HSE gives NaScTiO4 (Pmc21, No. 26) a calculated band gap of 4.27 eV.

HSE gives CaHI (P4/nmm, No. 129) a calculated band gap of 4.14 eV.

HSE gives GaGeSe (R-3m, No. 166) a calculated band gap of 1.04 eV.

HSE gives Ag3BiSe3 (R3c) a calculated band gap of 1.05 eV.

r²SCAN predicts that Mn13Ge2 (P-3m1, No. 164) has a calculated band gap of 0.00 eV.

HSE predicts that CuMg2AlSe4 (I-42m, No. 121) has a calculated band gap of 2.76 eV.

HSE gives Bi25VO40 (C2, No. 5) a calculated band gap of 2.96 eV.

HSE predicts that michenerite (BiPdTe) has a calculated band gap of 0.00 eV. In experiments on it, the band gap is 0 eV (cobaltite type, a metal, no gap).

HSE predicts that BaNb2O6 (Pbam, No. 55) has a calculated band gap of 4.14 eV. Experimentally, BaNb2O6 (C2221) has a band gap of 3.77 eV (powder, diffuse reflectance).

HSE predicts that CsSbF6 (R-3, No. 148) has a calculated band gap of 7.85 eV.

evGW0 gives MgScAlO4 (R3m, No. 160) a calculated band gap of 7.39 eV.

evGW0 predicts that Cd2Ta2O7 (Fd-3m) has a calculated band gap of 3.98 eV. Experiment gives it a band gap of 3.35 eV.

HSE gives K2HgSnTe4 (I-42m, No. 121) a calculated band gap of 1.18 eV.

DD-r2SCANH predicts that LiC6O5N2H5 (P21/m, No. 11) has a calculated band gap of 5.54 eV.

r2SCAN+U gives Mo31O45(SO3) (R3) a calculated band gap of 1.27 eV.

HSE predicts that KNaMg2Si4O10F2 (C2, No. 5) has a calculated band gap of 7.33 eV.

GW (G₀W₀@r2SCAN) predicts that K2ZnGe2O6 (C2221, No. 20) (start: r²SCAN) has a calculated band gap of 6.00 eV.

HSE gives RbLiSe (P4/nmm) a calculated band gap of 3.38 eV.

HSE06+D3 predicts that PbZrS3 (Pnma) has a calculated band gap of 1.67 eV.

HSE predicts that La2AgP2O (C2/m, No. 12) has a calculated band gap of 0.57 eV.

r²SCAN predicts that MgFe2PdO6 (R3, No. 146) has a calculated band gap of 1.07 eV.

r²SCAN predicts that MoFe14Co (Cmmm, No. 65) has a calculated band gap of 0.00 eV.

r2SCANh predicts that CaMg8Cd3S12 (P1, No. 1) has a calculated band gap of 3.81 eV.

DD-RSH-CAM with spin-orbit coupling gives Cd7Al8SnSb8Te8 (P1, No. 1) a calculated band gap of 1.28 eV.

HSE gives KNaNdTaO5 (P4/nmm, No. 129) (remark: 4f levels left out) a calculated band gap of 4.99 eV.

HSE gives Sn4SCl6 (Cm, No. 8) a calculated band gap of 2.74 eV.

HSE gives SiSe2 (Fdd2, No. 43) a calculated band gap of 3.13 eV. As measured, SiSe2 (phase not stated) has a band gap of 2.4 eV.

HSE predicts that Ho2TeSe2 (Fddd) (remark: 4f levels left out) has a calculated band gap of 1.33 eV.

DD-r2SCANH with spin-orbit coupling predicts that melilite-type Ca2MgGe2O7 has a calculated band gap of 7.26 eV.

r²SCAN predicts that FeNbO4 (I41md, No. 109) has a calculated band gap of 1.63 eV. Experimentally, FeNbO4 (phase not stated) has a band gap of 2.05 eV (indirect, photoelectrolysis quantum efficiency).

r2SCANh gives WMoO4 (P-1, No. 2) a calculated band gap of 0.58 eV.

r2SCANh gives Ag2GaBS4 (I-4, No. 82) a calculated band gap of 2.81 eV.